{"formula": "Cu4I3Cl", "sg": "P-43m", "xc": "B3PW91", "remark": "doubtful: differences from other cells or methods may come from unequal k-meshes, smearings or other settings", "computed band gap [eV]": 2.58}
{"formula": "C16H4Cl4N4", "sg": "P-1, No. 2", "xc": "HSE06+D3(BJ)", "computed smallest direct gap [eV]": 2.298}
{"formula": "Sr2CaLaNi8", "sg": "R3m, No. 160", "case": "pressure: 4 GPa", "xc": "r2SCAN meta-GGA", "lattice constant a [Å]": 5.081, "lattice constant c [Å]": 24.93, "density [g/cm³]": 7.362, "mean distance to the nearest neighbour [Å]": 2.668, "shortest distance from Ca to its first shell of neighbours [Å]": 2.956, "longest distance from Ca to its first shell of neighbours [Å]": 3.086}
{"formula": "tetragonal perovskite SrHfO3", "case": "under uniaxial strain of +0.75% in the [110] direction", "xc": "DFT (PBEsol)", "energy relative to the unstrained cell [meV/atom]": 0.577, "uniaxial stress, positive in tension [GPa]": 2.042}
{"formula": "Cu2TiTe3", "sg": "P21/m, No. 11", "xc": "PBEsol+DMFT", "largest lasting moment of a d shell in the paramagnet [μB]": 0.147, "largest instantaneous moment of a d shell [μB]": 1.599, "mass enhancement of the quasiparticles": 1.150}
{"formula": "C52H46O4", "sg": "P-1, No. 2", "case": "pressure: 4 GPa", "xc": "rVV10", "volume [Å³ per atom]": 7.8, "experimental value": "C52H46O4 (P-1) at ambient pressure: volume 9.51 Å³/atom (100 K, diffraction)"}
{"formula": "LaCrO3", "sg": "Imma, No. 74", "xc": "HSE06 hybrid DFT", "computed band gap [eV]": 4.26, "experimental value": "LaCrO3 (Pnma): band gap 3.21 eV (powder)"}
{"formula": "CaPAsO6", "sg": "P312", "case": "on the lattice of CaSbAsO6", "xc": "HSE06 hybrid DFT", "remark": "doubtful", "hole mass (harmonic mean over directions) [m_e]": 4.722}
{"formula": "CsRb2ReO4", "sg": "I-4, No. 82", "xc": "DFT (PBEsol)", "lattice constant a [Å]": 6.487, "lattice constant c [Å]": 8.205, "density [g/cm³]": 5.329, "mean distance to the nearest neighbour [Å]": 2.212}
{"formula": "HgTe", "sg": "P63/mmc, No. 194", "xc": "DFT-LDA", "density of states within about 0.2 eV of the Fermi level [states/eV per atom]": 0.511}
{"formula": "Zr3NO", "sg": "R-3, No. 148", "xc": "HSE06 hybrid DFT", "remark": "doubtful: it includes the strain energy of another functional's geometry", "energy of formation [eV per atom]": -1.91}
{"formula": "TiRuSi", "sg": "Pnma, No. 62", "case": "-4.5% biaxial strain parallel to (001), zero out-of-plane strain", "xc": "mBEEF", "density of states within about 0.4 eV of the Fermi level [states/eV per atom]": 0.442}
{"formula": "CGa4I6O", "sg": "R3m", "case": "at 1 GPa", "xc": "vdW-DF3-opt2", "computed band gap [eV]": 1.03}
{"formula": "SmHfSi", "sg": "I4/mmm, No. 139", "xc": "SevenNet-l3i5 (machine-learned potential)", "elastic constant C44 [GPa]": 23.76, "Poisson's ratio (Hill average)": 0.338, "longitudinal speed of sound in a polycrystal [km/s]": 3.774, "transverse speed of sound in a polycrystal [km/s]": 1.866, "elastic Debye temperature [K]": 217.4}
{"formula": "ordered Mg2Sn0.5Si0.5O4", "sg": "P3m1, No. 156", "xc": "SevenNet-l3i5+D3(BJ) (machine-learned potential)", "elastic constant C44 [GPa]": 42.09, "Poisson's ratio (Hill average)": 0.316, "longitudinal speed of sound in a polycrystal [km/s]": 6.607, "transverse speed of sound in a polycrystal [km/s]": 3.424, "elastic Debye temperature [K]": 508.2}
{"formula": "VPSe", "sg": "Immm, No. 71", "case": "under biaxial strain of +1.5% in the (001) plane", "xc": "DFT (PBEsol)", "volume [Å³ per atom]": 15.1}
{"formula": "Hf2TiPd4P4", "sg": "Pm, No. 6", "case": "under uniaxial strain of -2.25% in the [001] direction", "xc": "r2SCAN meta-GGA", "lattice constant a [Å]": 6.406, "lattice constant b [Å]": 3.779, "lattice constant c [Å]": 7.257, "density [g/cm³]": 9.022, "mean distance to the nearest neighbour [Å]": 2.425, "shortest distance from Ti to its first shell of neighbours [Å]": 2.435}
{"formula": "Rh2CoGe", "sg": "I4/mmm, No. 139", "xc": "PBEsol+DMFT", "largest lasting moment of a d shell in the paramagnet [μB]": 1.436, "largest instantaneous moment of a d shell [μB]": 1.825, "mass enhancement of the quasiparticles": 2.948}
{"formula": "HfFePd6", "sg": "P4/mmm", "xc": "r²SCAN+rVV10", "volume [Å³ per atom]": 14.9}
{"formula": "Ru5Pd2Si2Ge2", "sg": "P3m1, No. 156", "xc": "r2SCAN meta-GGA", "remark": "doubtful: it includes the strain energy of another functional's geometry", "energy of formation [eV per atom]": -0.18}
{"formula": "CdSbS2Cl", "sg": "C2/m, No. 12", "xc": "DFT (PBEsol)", "mean electron mass [electron masses]": 0.36}
{"formula": "MgHg2ZnTe4", "sg": "P-4m2", "case": "-1% uniaxial strain along [001]", "xc": "CHGNet 0.3.0 (machine-learned potential)", "volume [Å³ per atom]": 34.2}
{"formula": "Bi4Sb3Se", "sg": "Pm, No. 6", "xc": "DFT (PBEsol)", "remark": "without LO-TO splitting", "top optical phonon [cm⁻¹]": 130}
{"formula": "SiHF3", "sg": "P63, No. 173", "case": "pressure: 8 GPa", "xc": "HSE06+D3", "remark": "doubtful: two programs disagree under rVV10", "mean electron mass [electron masses]": 2.20}
{"formula": "BaSnHf2O6", "sg": "Fm-3m, No. 225", "xc": "DFT (PBEsol)", "computed band gap [eV]": 2.65}
{"formula": "Nb2MoSe6", "sg": "C2/m, No. 12", "xc": "rVV10", "computed band gap [eV]": 0.00}
{"formula": "CoMn", "sg": "P3m1, No. 156", "case": "under biaxial strain of -1.2% in the (10-10) plane", "xc": "DFT (PBEsol)", "lattice constant c [Å]": 7.788, "density [g/cm³]": 9.425, "mean distance to the nearest neighbour [Å]": 2.394, "shortest distance from Mn to its first shell of neighbours [Å]": 2.383, "longest distance from Mn to its first shell of neighbours [Å]": 2.452, "strain normal to the (10-10) plane [%]": 0.860}
{"formula": "Mg2HgCdSe4", "sg": "P3m1", "xc": "HSE06 hybrid DFT", "computed band gap [eV]": 1.53}
{"formula": "HfSe3", "sg": "Cmcm, No. 63", "xc": "HSE06+D3(BJ)", "computed band gap [eV]": 0.84, "experimental value": "HfSe3 (ZrSe3 type, P21/m): optical gap 1.02 eV (diffuse reflectance spectroscopy)"}
{"formula": "WMoS3Se", "case": "sheet", "xc": "HSE06 hybrid DFT", "remark": "doubtful", "electron affinity [eV]": 4.13}
{"formula": "MgLaAgSn2", "sg": "I-4m2, No. 119", "xc": "r2SCAN meta-GGA", "density of states within about 0.2 eV of the Fermi level [states/eV per atom]": 0.559}
{"formula": "Lu3FeO6", "sg": "Cmc21, No. 36", "xc": "LC-ωPBE", "largest spin moment on one atom [μB]": 4.059, "median energy of the optical transitions [eV]": 17.22}